| crystal | symmetry | measured | functional | volume per atom [Å3/atom] |
|---|---|---|---|---|
| La2Cu2Ga | Immm | - | DFT-r2SCAN | 21.9 |
| UFeGa | P-62m | - | DFT-r2SCAN | 17.2 |
| MoPd3 | R-3m | - | DFT-r2SCAN | 15.0 |
| Ba2W2N5 | C2/m | - | DFT-r2SCAN | 16.9 |
| SbO(PO4) | C2/c | volume 12.35 Å³/atom (diffraction) | r²SCAN+rVV10 | 12.3 |
| FeGa2(PO4)3 | C2 | - | r²SCAN+U | 13.1 |
| MgCN2 | I-42d | - | r²SCAN+rVV10 | 13.5 |
| MgHgS2 | P-4m2 | - | r²SCAN+rVV10 | 23.9 |
| Mo2IrB2 | Pnnm | volume 11.20 Å³/atom (diffraction) | DFT-r2SCAN | 11.2 |
| ZrCu | Cm | - | r²SCAN+rVV10 | 17.2 |
| CoGa15Si16O48 | P31m | - | PBE0 | 11.4 |
| Cd4BeSe5 | I-4 | - | DFT-HSE06 | 26.0 |